C8H8N18O8 (P-1) was studied in HSE06+D3, where its volume equals 10.4 Å³ per atom. Experimentally, it has a volume of 10.31 Å³/atom (85 K, diffraction).
Within DFT (r2SCAN), ScYSe3 (P21/m) is found to have a hole mass (harmonic mean over directions) of 0.568 m_e, a shear modulus (Hill average) of 22.82 GPa, a Young's modulus (Hill average) of 57.27 GPa, a Poisson's ratio (Hill average) of 0.255 and a longitudinal speed of sound in a polycrystal of 3.896 km/s.
Sc₂CO (#166) was studied in hybrid DFT (HSE06), where its calculated smallest direct gap equals 1.330 eV.
Within MS-B86bl, Tl4Bi3Sb (I4/mmm) is found to have a calculated band gap of 0.00 eV.
CeNiMg3Al (Cmcm) was studied in DFT (PBEsol), where its net magnetic moment equals 0.12 μB per atom.
Within hybrid DFT (HSE06), Mg8Pt4Pd2LiZn (P2/m) is found to have a formation energy of -0.78 eV per atom.
Ga₂Te₅ (#87) (+1.12% shear strain between [001] and [100]) was studied in DFT (PBEsol) (remark: doubtful), where its hole mass (harmonic mean over directions) equals 0.286 m_e.
B20 RuGe (#198) (-0.75% uniaxial strain along [001]) was studied in hybrid DFT (HSE06) (remark: doubtful), where its calculated smallest direct gap equals 0.645 eV. Measurements on unstrained RuGe (B20 cubic, P213) find a band gap of 0.15 eV (ceramic, electrical resistivity).
Within DFT (r2SCAN), SrTa₄O₁₁ (#182) (+1% uniaxial strain along [1-100]) is found to have a lattice constant a of 6.309 Å, a lattice constant c of 12.37 Å, a density of 7.764 g/cm³, a mean distance to the nearest neighbour of 2.009 Å, a shortest distance from Sr to its first shell of neighbours of 2.522 Å and a longest distance from Sr to its first shell of neighbours of 2.672 Å. Experiment gives unstrained SrTa4O11 (P6322) a = 6.254, c = 12.332 Å (295 K, diffraction).
Within EAM (force field), Pt₃Ni₂Al (#65) is found to have a bulk modulus of 202 GPa.
CSe2 (P-3m1) was studied in hybrid DFT (HSE06), where its calculated band gap equals 0.00 eV.
Within WC, Li3PO4 (I-42m) (remark: doubtful) is found to have a hole mass (harmonic mean over directions) of 4.227 m_e.
Within DFT (r2SCAN), BaPdS₂ (#63) (-2% biaxial strain in the (001) plane) is found to have a volume of 25.1 Å³ per atom.
Within vdW-DF-cx, TiMnTe₄ (#164) is found to have a net magnetic moment of 0.47 μB per atom.
ZnAl₂SnN₄ (#121) was studied in DFT (LDA), where its hole mass (harmonic mean over directions) equals 0.465 m_e.
HfZr₃Pb₂As₂ (#187) was studied in DFT (PBEsol), where its formation energy equals -0.68 eV per atom.